DFT results

At the DFT (PBEsol) level, CoZnO₂ (space group Cm, monoclinic) (remark: doubtful) shows a density of states within about 0.4 eV of the Fermi level of 0.361 states/eV per atom. According to PET-MAD-S 1.6 (machine-learned potential), germanium(II) telluride (GeTe) (space group F4̄3m, cubic) has a volume of 37.9 Å³/atom. In experiments on GeTe (Fm-3m), the volume is 27.27 Å³/atom (diffraction). According to HSE06 hybrid DFT, GaAlNP (space group P3m1, trigonal) (-1% biaxial strain in the (0001) plane) has a calculated band gap of 0.00 eV. At the DFT (PBEsol) level, dolomite (CaMgC₂O₆) shows a calculated band gap of 5.03 eV. According to DFT (PBE), Ag₃CuCl₂Br₂ (space group R3̄m, rhombohedral) (at 2 GPa) has a volume of 21.1 Å³/atom. At the r2SCAN meta-GGA level, anhydrous calcium sulfate (CaSO₄) (space group F4̄3m, cubic) (-2% uniaxial strain along [111]) shows a volume of 25.3 Å³/atom. Experiment gives unstrained CaSO4 (Cmcm) a volume of 12.71 Å³/atom (diffraction). According to DFT-LDA, cubic perovskite KPbCl₃ has a hole mass (harmonic mean over directions) of 0.181 m_e, a shear modulus (Hill average) of 9.14 GPa, a Young's modulus (Hill average) of 24.78 GPa, an elastic constant C11 of 70.24 GPa and an elastic constant C12 of 7.64 GPa. At the DFT (PBE) level, gold (Au) (+3% biaxial strain in the (001) plane) shows a volume of 18.1 Å³/atom. Measurements on unstrained Au (Fm-3m) find a volume of 16.96 Å³/atom (diffraction). At the DFT (PBE) level, Nb₅C₂N₃ (space group Immm, orthorhombic) (-2.4% biaxial strain in the (001) plane) shows a density of states within about 0.2 eV of the Fermi level of 0.389 states/eV per atom, an energy relative to the unstrained cell of 21.94 meV/atom and a mean in-plane stress, positive in tension of -12.95 GPa. At the PET-OMat-S (machine-learned potential) level, ScGaN2 (space group P-4m2) (+4.5% uniaxial strain along [100]) shows an energy relative to the unstrained cell of 13.89 meV/atom and a uniaxial stress, positive in tension of 7.092 GPa. At the GFN1-xTB (tight binding) level, rock-salt indium mononitride (remark: without LO-TO splitting) shows a top optical phonon of 256 cm-1. In experiments on InN (F-43m), the highest zone-centre phonon is 457 cm⁻¹ (film, Raman scattering). According to HSE06@PBE, Pb₂ZrSnO₆ (space group Pmm2, orthorhombic) (+1% biaxial strain in the (001) plane) has a calculated smallest direct gap of 3.422 eV.